Simulation summary

PBE+D3(BJ) gives Nb2WMoSe8 (Pmm2, orthorhombic) a V/N of 20.4 Å^3/atom. PET-OMat-S+D3(BJ) (machine-learned potential) gives TiSiC2 (P3m1, trigonal) a V/N of 11.6 Å^3/atom. GGA-PBEsol gives AlB2-type HfB2 (P6/mmm) (+0.8% biaxial strain in the (0001) plane) a V/N of 9.8 Å^3/atom. In the lab, unstrained HfB2 (P6/mmm) shows a volume of 9.90 Å³/atom (diffraction). PET-OMat-S (machine-learned potential) gives Sc2GaAlN4 (R3m, rhombohedral) (at 6 GPa) a V/N of 10.0 Å^3/atom. SevenNet-l3i5 (machine-learned potential) predicts that HfZrN (Cmmm, orthorhombic) has a V/N of 16.0 Å^3/atom. GGA-PBE predicts that InAlSb2 (P-4m2) (+1.6% uniaxial strain along [001]) has a V/N of 33.6 Å^3/atom. GGA-PBE predicts that SnSi5Ge6 (P3m1, trigonal) has a V/N of 23.4 Å^3/atom. PET-OMat-S (machine-learned potential) gives Cd2SeTe (P3m1, trigonal) a V/N of 33.1 Å^3/atom. GGA-PBE predicts that δ-HAlO2 (Pmn21, orthorhombic) (at 2.5 GPa) has a V/N of 7.1 Å^3/atom. As measured, HAlO2 (Pmn21) at ambient pressure has a volume of 7.05 Å³/atom (diffraction). GGA-PBEsol predicts that MgRh6P4 (P-6m2, hexagonal) has a V/N of 13.5 Å^3/atom. As measured, it has a volume of 13.69 Å³/atom (diffraction). GGA-PBE predicts that ZrCoBi (F-43m) (-0.5% uniaxial strain along [001]) has a V/N of 20.3 Å^3/atom. r²SCAN predicts that Ti2SiGe (Pmmm, orthorhombic) (at 20 GPa) has a V/N of 13.4 Å^3/atom. GGA-PBE predicts that HfZr3O8 (I-42m, tetragonal) (+1% uniaxial strain along [001]) has a V/N of 11.6 Å^3/atom. GGA-PBE gives Zr3Ta3Ga4 (Amm2, orthorhombic) (+0.8% biaxial strain in the (001) plane) a V/N of 18.4 Å^3/atom. PET-OMat-S (machine-learned potential) gives HfTaZrN3 (P3m1, trigonal) a V/N of 11.5 Å^3/atom. AM05 predicts that HfTiZr2Se8 (C222, orthorhombic) has a V/N of 24.4 Å^3/atom. PET-MAD-S 1.6 (machine-learned potential) gives diamond-cubic germanium (Fd-3m, cubic) (at 2.5 GPa) a V/N of 22.2 Å^3/atom. When Ge (Fd-3m) at ambient pressure is measured, the volume is 22.63 Å³/atom (diffraction). PET-MAD-S 1.6 (machine-learned potential) gives SiSn (Pmma, orthorhombic) (-1.5% biaxial strain in the (001) plane) a V/N of 26.6 Å^3/atom. GGA-PBE predicts that SrSi2-type barium silicide has a V/N of 25.7 Å^3/atom. As measured, BaSi2 (P-3m1) has a volume of 25.20 Å³/atom (diffraction). r²SCAN predicts that Cd3BN3 (P4/mmm, tetragonal) (-1% uniaxial strain along [100]) has a V/N of 13.4 Å^3/atom. PBE+D4 gives copper dichloride (P4/mmm, tetragonal) a V/N of 25.0 Å^3/atom. In the lab, CuCl2 (C2/m) shows a volume of 21.92 Å³/atom (diffraction). SevenNet-l3i5 (machine-learned potential) gives Cu2FeGeS4 (Fmm2, orthorhombic) a V/N of 18.7 Å^3/atom. Experiment gives Cu2FeGeS4 (I-42m) a volume of 18.63 Å³/atom (diffraction). PET-MAD-S 1.6 (machine-learned potential) predicts that AgCu2Sn (Amm2, orthorhombic) (+0.75% biaxial strain in the (100) plane) has a V/N of 15.9 Å^3/atom. GGA-PBE gives Li2SrHfGe2 (P-62m, hexagonal) (-2.4% uniaxial strain along [11-20]) a V/N of 20.2 Å^3/atom. r²SCAN predicts that Sn2ZrSiGe4 (Cm) (Cm order with 0% unlike pairs) has a V/N of 25.2 Å^3/atom. GGA-PBEsol gives zinc-blende BP (F-43m) a V/N of 11.6 Å^3/atom. In experiments on it, the volume is 11.77 Å³/atom (diffraction). LDA gives Na2Ba6BiSbO12 (R-3, rhombohedral) a V/N of 16.4 Å^3/atom. GGA-PBEsol predicts that Ba3HfTi2O9 (Cmm2) has a V/N of 13.4 Å^3/atom. PET-OMat-S (machine-learned potential) predicts that KCo2Se2 (I4/mmm, tetragonal) (at 1.5 GPa) has a V/N of 19.6 Å^3/atom. rVV10 gives TiSi3C3Sn (P3m1, trigonal) a V/N of 13.7 Å^3/atom. r²SCAN gives Sn3Si5C4Ge4 (P3m1, trigonal) (at 5 GPa) a V/N of 16.9 Å^3/atom. SevenNet-0 (machine-learned potential) predicts that wurtzite beryllium selenide has a V/N of 17.5 Å^3/atom.